Computed values

Q: What does r2SCAN give for rhombohedral CsSc3Te4 in #166?
A: The volume is 30.9 Å³ per atom.

Q: What does the study of doping limits (r2SCAN, against HSE06's band edges) give for tetragonal ordered Mg0.9375Cd0.0625O in #123?
A: The p-type doping limit above the valence-band top is -0.99 eV.

Q: What does r2SCAN+U give for an O self-interstitial (O_i) in monoclinic As2CaCoO7 in #14?
A: The binding energy of one added O atom is -0.54 eV, the volume that one added O atom takes up is -9.7 Å³, the change of the cell's net moment with one O atom added is 0.00 μB and the size of the change of volume on adding one O atom is 9.7 Å³.

Q: What does r2SCAN give for CsSc2Zr2N5 in P63/mmc?
A: The shear modulus is 90 GPa and the Young's modulus is 227 GPa.

Task: estimate the HSE06 result for tetragonal ordered Hg0.75Zn0.25S in #121.
Answer: volume 24.3 Å³ per atom

Task: estimate the r2SCAN result for AcTa3O9 in Pnma.
Answer: volume 12.5 Å³ per atom

Q: What does r2SCAN give for CaCu2Se2 in P-3m1?
A: The energy of formation is -0.98 eV per atom.

Q: What does r2SCAN give for CeGe24Si11O72 in P2?
A: The net moment is 0.00 μB per atom.

Q: What does r2SCAN give for the (0001) surface plane of trigonal HfLi2Nb6O11 in #164?
A: The surface energy is 1.72 J/m².

Q: What does HSE06 give for tetragonal O36OsW11 in #99 (remark: the magnetic order is undecided)?
A: The net moment is 0.04 μB per atom.

Q: What does HSE06 give for Sr2Si5N8 in Pnma?
A: The calculated least direct gap is 4.64 eV.
In the lab, Sr2Si5N8 (orthorhombic, Pmn21) shows a band gap of 4.68 eV (powder, diffuse reflection spectroscopy).

Task: estimate the HSEsol result for triclinic Cd4Hf2La3Mg4O24Ta3 in #1.
Answer: energy of formation -2.85 eV per atom

Task: estimate the r2SCAN result for rhombohedral BaNbO7Tc in #148.
Answer: bulk modulus 67 GPa

Task: estimate the PBEsol result for Li17Mg18Ni4 in I4/mmm.
Answer: density 1.82 g/cm³, energy above competing phases 49 meV/atom and states at Fermi level 0.41 per eV per atom

Q: What does r2SCAN+rVV10 give for the (103) surface plane of tetragonal CuLaSb2 in #129?
A: The surface energy is 0.97 J/m².

Q: What does r2SCAN give for CrGe2 in P6222 (no spin)?
A: The density is 8.01 g/cm³ and the cohesive energy is 3.49 eV/atom.

Task: estimate the r2SCAN+U+rVV10 result for rhombohedral nickel dichromate in #148.
Answer: calculated least direct gap 2.07 eV

Task: estimate the r2SCAN result for rhombohedral Au3BiO6 in #160.
Answer: shear modulus 13 GPa and Young's modulus 35 GPa

Q: What does r2SCAN give for the (10-10) surface plane of hexagonal C3Mo2Tc2 in #187?
A: The surface energy is 3.29 J/m².

Task: estimate the r2SCAN, with faces that a learned potential relaxed and DFT didn't result for tetragonal niobium(V) oxide in #82.
Answer: formation energy of a 5 nm particle, from slabs that a learned potential relaxed and DFT didn't -2.770 eV per atom

Task: estimate the HSE06 result for tetragonal ordered In0.5Al0.5N in #122.
Answer: calculated band gap 2.57 eV
Measurements on In0.5Al0.5N (alloy, wurtzite, P63mc) find an optical gap of 2.56 eV (film, sputtered on sapphire, degenerate n-type 10^20-10^21 cm-3, Burstein-Moss shifted).

Q: What does r2SCAN+D3 give for Ti5SbSe3 in Cm?
A: The energy of formation is -1.01 eV per atom.

Task: estimate the r2SCAN result for monoclinic AlBiHf3N2 in #10.
Answer: density 11.72 g/cm³, cohesive energy 6.02 eV/atom and states at Fermi level 0.21 per eV per atom

Task: estimate the HSE06+D3 result for monoclinic ordered BSe0.5S0.5 in #10.
Answer: energy of formation -0.36 eV per atom

Task: estimate the r2SCAN result for tetragonal Ni9SiTe2 in #139.
Answer: density 9.34 g/cm³, energy above competing phases 180 meV/atom, cohesive energy 4.29 eV/atom and states at Fermi level 0.78 per eV per atom

Q: What does GW (G0W0@r2SCAN) give for Be2SiC2 in P42/nmc?
A: The calculated band gap is 1.96 eV.

Task: estimate the r2SCAN result for the (010) surface of NiCu11Ge3Sb in P21/m (no spin).
Answer: work function 4.75 eV

Q: What does r2SCAN+rVV10 give for hexagonal Bi3Ca5 in #193?
A: The volume is 32.0 Å³ per atom.

Task: estimate the PBEsol result for tetragonal BaGeLaPd4Si3 in #129.
Answer: volume 19.3 Å³ per atom

Q: What does r2SCAN give for YSc3C3 in R3c?
A: The volume is 14.4 Å³ per atom.

Q: What does r2SCAN give for cubic C8Ti7W in #225?
A: The volume is 10.1 Å³ per atom.

Q: What does r2SCAN+rVV10 give for the (11-20) surface plane of rhombohedral BiIO12Zn6 in #148?
A: The semilocal electron affinity is 5.62 eV and the semilocal ionisation energy is 6.82 eV.